Calculated properties

formula & symmetry & case & method & remark & result & measured \\
\hline
Hg4Mg3Se2Te5 & R3m & - & DFT (r2SCAN) & - & ρ 6.044 g/cm³; mean nearest-neighbour distance 2.738 Å; cell parameter a 4.536 Å; c 77.31 Å; average distance from the Mg site to its 4 nearest neighbors 2.744 Å & - \\
Rb₂CoF₆ & Fm-3m, #225 & - & MACE-MPA-0 (machine-learned potential) & - & volume per atom 18.4 Å³ per atom & volume = 16.82 Å³/atom (diffraction) \\
C₁₄H₄Br₆N₄ & P-1, #2 & - & HSE06+D3(BJ) & - & volume per atom 15.1 Å³ per atom & - \\
BaZnGa₂Cd & I-4m2, #119 & - & DFT (PBEsol) & - & mean density of states in a window of roughly ±0.2 eV centred on EF 0.408 states/eV per atom & - \\
La₄AsSe₇ & P-4m2, #115 & same cell size and shape as La₄AsTe₇ & hybrid DFT (HSE06) & - & calculated energy band gap 0.00 eV & - \\
InGaAlN₃ & P3m1, #156 & - & DFT (PBEsol) & - & Debye temperature derived from elastic moduli 547.2 K & - \\
MnIn₂S₂Se₂ & C2, #5 & all spins aligned parallel & DFT-LDA & - & volume per atom 24.2 Å³ per atom & - \\
TaMoCo₄ & P-3m1, #164 & - & DFT (r2SCAN) & - & E_f -0.04 eV per atom & - \\
ScCo₂Ga₂ & I4/mmm, #139 & - & PET-OMat-S (machine-learned potential) & - & c44 29.62 GPa; ν (Hill average) 0.386; isotropic aggregate VP 4.885 km s⁻¹; polycrystalline shear wave velocity 2.106 km s⁻¹; Debye temperature derived from elastic moduli 285.6 K & - \\
Ca4N2Se & Cmcm & - & DFT (PBEsol) & - & harmonic mean of the directional hole effective masses 1.015 mₑ & - \\
CO₂ (carbon dioxide) & Cmce, #64 & - & r2SCAN+rVV10 & - & calculated energy band gap 7.23 eV & - \\
TaPtSi & Cmcm, #63 & - & DFT (PBEsol) & - & B0 244 GPa & - \\
MgPb3TeSe3 & P1 & on the lattice of MgCd3TeSe3 & hybrid DFT (HSE06) & - & calculated minimum direct energy gap 1.281 eV & - \\
TiGeO₄ & C2/m, #12 & - & DFT-LDA & doubtful: it includes the strain energy of another functional's geometry & E_f -2.66 eV per atom & - \\
SiO₂ (silica) & Fd-3m, #227 & - & DFT (PBEsol) & - & volume per atom 17.1 Å³ per atom & volume = 15.04 Å³/atom (diffraction) \\
Mn₃Zn₁₁ & Immm, #71 & (001) plane strained biaxially by -2% & MACE-MPA-0 (machine-learned potential) & - & volume per atom 14.5 Å³ per atom & - \\
Cd₅MgSe₄Te₂ & P3m1, #156 & - & DFT (PBEsol) & - & B0 47 GPa & - \\
GdS2 & P21/c & - & hybrid DFT (HSE06) & - & maximum local spin moment 6.865 μB & - \\
MgZrNi₂ & P4/mmm, #123 & ordered P4/mmm structure with 67% unlike-atom pairs & PET-OMat-S (machine-learned potential) & - & volume per atom 15.3 Å³ per atom & - \\
Ge₂Cd₂STe₃ & P4/mmm, #123 & - & DFT (r2SCAN) & - & volume per atom 25.8 Å³ per atom & - \\
Ti2RuNiSb2 & I-42d & - & BLYP & - & harmonic mean of the directional hole effective masses 0.756 mₑ & - \\
CoAlCl6 & C2/c & - & rev-vdW-DF2 & doubtful & CBM effective mass 3.91 mₑ & - \\
Nb₃Ru₄In & R-3m, #166 & (0001) plane strained biaxially by +1.5% & r2SCAN+D3(BJ)-ATM & - & volume per atom 16.0 Å³ per atom & - \\
Tl₂CdSiS₄ & I-42m, #121 & - & DFT (PBEsol) & - & E_f -0.57 eV per atom & - \\